{"compound": "Na₂Al₂STeSe₂", "space_group": "C2, No. 5", "method": "DD-r2SCANH", "calculated smallest direct gap [eV]": 4.557}
{"compound": "2H-WSe₂", "system": "biaxial ε_∥ = +1.5%, (0001) plane", "method": "HSE06", "calculated smallest direct gap [eV]": 1.738, "expt.": "unstrained WSe2 (P63/mmc): smallest direct gap 1.62 eV (300 K, piezoreflectance)"}
{"compound": "MgSnO₃", "space_group": "P2₁/m, No. 11", "system": "biaxial ε_∥ = -1.5%, (001) plane", "method": "SOGGA11-X", "calculated smallest direct gap [eV]": 5.291}
{"compound": "CdZn₃O₄", "space_group": "Amm2, No. 38", "method": "HSE06", "calculated smallest direct gap [eV]": 1.934, "expt.": "CdZn3O4 (alloy, P63mc): band gap 2.46 eV (film, near-band-edge luminescence)"}
{"compound": "ZrSn₂O₆", "space_group": "P3̄1m, No. 162", "method": "r2SCAN", "calculated smallest direct gap [eV]": 3.949}
{"compound": "K₂PdS₂", "space_group": "Cmc2₁, No. 36", "method": "HSE06", "calculated smallest direct gap [eV]": 2.724, "hole mass (harmonic mean over directions) [m_e]": 1.505}
{"compound": "Na₂SrPbBr₆", "space_group": "R3, No. 146", "method": "r2SCAN+SOC", "calculated smallest direct gap [eV]": 3.549}
{"compound": "Cs₄AuBr₃", "space_group": "Cmmm, No. 65", "method": "DD-PBE0", "calculated smallest direct gap [eV]": 5.326}